W$_{18}$O$_{49}$ [P2/m], ε$_{biax}$ = +0.75% in the (001) plane by DFT-r2SCAN => distance from tungsten to the furthest atom in its first coordination sphere 2.115 Å, strain along the (001) plane normal -0.498 %
BaAg$_2$IrF$_8$ [P2/m], ε$_{biax}$ = +1.5% in the (100) plane by DFT-PBEsol => magnetic moment per atom 0.08 μB/atom
AlVNb2O8 [Cm], spins alternating (010) planes by TM (remark: doubtful: it includes the strain energy of another functional's geometry) => energy difference E − E$_{FM}$ (reference initialized as FM) 1.86 meV per V atom
RuIr [P$\bar{3}$m1], ε$_{biax}$ = -1% in the (0001) plane by SCAN => mean atomic volume 13.3 Å³/atom
ScPb$_2$TaO$_6$ [P4/mbm] by DFT-PBEsol => E$_f$ -2.40 eV per atom
AgCuHgSiS$_4$ [I$\bar{4}$] by DFT-PBEsol => directional harmonic mean hole mass ⟨1/m$_h$*⟩⁻¹ 0.293 mₑ
Cd$_5$OTe$_4$ [I$\bar{4}$m2] by DFT-r2SCAN => directional harmonic mean hole mass ⟨1/m$_h$*⟩⁻¹ 0.767 mₑ
LiBrF$_6$ [R$\bar{3}$m] by DFT-PBEsol => lowest zone-center optical phonon frequency (negative if imaginary) -111.2 cm⁻¹, mean clamped-ion dielectric constant 2.144, zero-frequency electronic refractive index (directional average) 1.464, n$_e$ − n$_o$ 0.091
Cs$_2$PtBi$_2$ [Cmcm] by DFT-r2SCAN (remark: doubtful) => directional harmonic mean hole mass ⟨1/m$_h$*⟩⁻¹ 1.141 mₑ
KTlZn2P2 [P-3m1] by DFT (LDA) => theoretical minimum direct energy gap 1.045 eV
ScAu$_3$O$_6$ [P$\bar{1}$] by SCAN+rVV10 => mean atomic volume 13.2 Å³/atom
Hg6SSeTe4 [P3m1] by MACE-MPA-0 (machine-learned potential) => isotropic shear modulus μ (Hill approximation) 13.25 GPa, Young's modulus E in the Hill approximation 35.43 GPa, second-order elastic constant C$_{11}$ 56.73 GPa, second-order elastic constant C$_{12}$ 31.55 GPa, second-order elastic constant C$_{13}$ 22.35 GPa, second-order elastic constant C$_{33}$ 60.53 GPa
Cd$_3$Hg$_2$Se$_4$Te [R3m] by r²SCAN+rVV10 => E$_f$ -0.48 eV per atom
Sc$_6$SnGeTe$_4$ [C2/m] by SevenNet-l3i5 (machine-learned potential) => lowest zone-center optical phonon frequency (negative if imaginary) 48.94 cm⁻¹
V$_2$CrS$_4$Se$_2$ [P3m1] by r²SCAN+rVV10 (remark: doubtful) => mean atomic volume 19.2 Å³/atom
SbO$_2$IF$_8$ [P2$_1$/c], at p = 6 GPa by r²SCAN+D3(BJ) => cell parameter a 5.127 Å, cell length b 9.305 Å, c-axis lattice parameter 11.67 Å, density ρ 5.235 g/cm3, average distance from each atom to its closest neighbor 1.831 Å, shortest bond length from F to its first coordination sphere 1.816 Å; vs expt.: SbO2IF8 (P21/c): a = 5.72, b = 9.96, c = 12.56 Å (single crystal, single-crystal X-ray diffraction, on the paper's own axes)